Computed values

Crystal	Space group	System	measured	Method	Result
rhombohedral KNbO3	-	-	KNbO3 (orthorhombic, Amm2): density = 4.617 g/cm³	HSE06	lattice constant a 5.671 Å; lattice constant c 6.983 Å; calculated density 4.611 g/cm^3; average nearest-neighbor distance 2.049 Å; average distance from Nb to its 6 nearest neighbors 2.016 Å
BaLaNO	R3m, rhombohedral	-	-	HSE06	lattice constant a 3.791 Å; lattice constant c 19.03 Å; calculated density 6.440 g/cm^3; average nearest-neighbor distance 2.601 Å; average distance from Ba to its 6 nearest neighbors 2.829 Å
Hf3Au	P4/mmm, tetragonal	-	-	r2SCAN	lattice constant a 3.187 Å; lattice constant c 8.111 Å; calculated density 14.76 g/cm^3; average nearest-neighbor distance 2.993 Å; average distance from Hf to its 12 nearest neighbors 3.102 Å
lautite (CuAsS)	-	-	a = 11.347, b = 3.753, c = 5.453 Å (298 K, diffraction, on the paper's own axes); CuAsS (lautite, Pna21): density = 4.9 g/cm³ (measured)	r2SCAN	lattice constant a 11.34 Å; cell length b 3.770 Å; lattice constant c 5.409 Å; calculated density 4.899 g/cm^3; average nearest-neighbor distance 2.270 Å; average distance from S to its 4 nearest neighbors 2.280 Å
Y2CuInC	P4/mmm, tetragonal	-	-	PBEsol	lattice constant a 4.988 Å; lattice constant c 3.853 Å; calculated density 6.377 g/cm^3; average nearest-neighbor distance 2.399 Å; average distance from Y to its 2 nearest neighbors 2.494 Å
InGaSSe2	-	sheet, two layers, turned 180°, Se over Ga	-	r2SCAN+D3(BJ)	lattice constant a 3.878 Å; average nearest-neighbor distance 2.429 Å; vertical distance between the top and bottom atoms 15.73 Å; center-to-center interlayer distance 9.472 Å
PtNi3	P63/mmc	-	-	r2SCAN	lattice constant a 5.147 Å; lattice constant c 4.168 Å; calculated density 12.89 g/cm^3; average nearest-neighbor distance 2.531 Å; average distance from Pt to its 12 nearest neighbors 2.576 Å
NpO2F2	-	2D form, two layers, parallel, O over F	-	rev-vdW-DF2	lattice constant a 4.189 Å; average nearest-neighbor distance 2.033 Å; vertical distance between the top and bottom atoms 8.774 Å; center-to-center interlayer distance 5.218 Å
Pb3S2I2	C2/m	-	-	r2SCAN	lattice constant a 13.99 Å; cell length b 4.291 Å; lattice constant c 8.440 Å; calculated density 6.241 g/cm^3; average nearest-neighbor distance 2.921 Å; angle β between the conventional lattice vectors a and c 99.35 degrees
NbCo4Cu	F-43m, cubic	-	-	r2SCAN	lattice constant a 6.627 Å; calculated density 8.950 g/cm^3; average nearest-neighbor distance 2.477 Å; average distance from Nb to its 16 nearest neighbors 2.778 Å
VGeO2	R-3m, rhombohedral	-	-	r2SCAN	lattice constant a 2.942 Å; lattice constant c 19.29 Å; calculated density 5.358 g/cm^3; average nearest-neighbor distance 2.041 Å; average distance from Ge to its 2 nearest neighbors 2.155 Å
cubic LaAlO3	Pm-3m	-	a = 3.79 Å (perovskite, cubic perovskite cell); LaAlO3 (pseudocubic perovskite, R-3c): density = 6.51 g/cm³ (single crystal, 298 K)	r2SCAN	lattice constant a 3.784 Å; calculated density 6.556 g/cm^3; average nearest-neighbor distance 2.049 Å; average distance from La to its 12 nearest neighbors 2.676 Å
Sr2AgMg	P21/m	-	-	r2SCAN	lattice constant a 6.721 Å; cell length b 4.715 Å; lattice constant c 9.517 Å; calculated density 3.588 g/cm^3; average nearest-neighbor distance 3.149 Å; angle β between the conventional lattice vectors a and c 109.3 degrees